Computed values

When triclinic O2Si (P1) is calculated with DFT-PBEsol, the average volume per atom is 17.3 A^3/atom. Experimentally, it has a volume of 14.74 Å³/atom (diffraction).
When cubic CsH (Pm-3m) (+3% biaxial strain in the (111) plane, other dimensions held) is calculated with DFT-PBEsol, the lowest q = 0 optical phonon frequency ν_opt (minus sign if imaginary) is 282.3 cm-1, the mean high-frequency relative permittivity is 3.800, the orientationally averaged refractive index in the long-wavelength limit is 1.950 and the optical anisotropy Δn (ne − no) is -0.003. Experiment gives unstrained CsH (Fm-3m) a refractive index of 1.28 (at 589 nm).
We ran DFT-r2SCAN on monoclinic AsSb2Te (C2/m) and found that its E_f is 0.10 eV per atom.
We ran DFT-r2SCAN on Y3Ni3Cd2N2 (R-3m) and found that its density of electronic states g(E) within roughly 0.4 eV on either side of the Fermi level is 0.459 states/eV per atom.
We ran DFT-HSE06 on tetragonal GdO4V (I4_1/amd) (-1.6% uniaxial strain along [001]) and found that its total magnetic moment per atom is 1.17 μB per atom.
We ran DFT-r2SCAN on trigonal IrO6PdSr (P312) and found that its highest spin magnetic moment among all atomic sites is 1.450 Bohr magnetons.
We ran LAK on tetragonal CoHf4P (P4/mcc) (remark: doubtful: it includes the strain energy of another functional's geometry) and found that its E_f is -0.50 eV per atom.
When Ca2AsH (P4/nmm) is calculated with DFT-r2SCAN, the effective mass of electrons is 0.58 mₑ.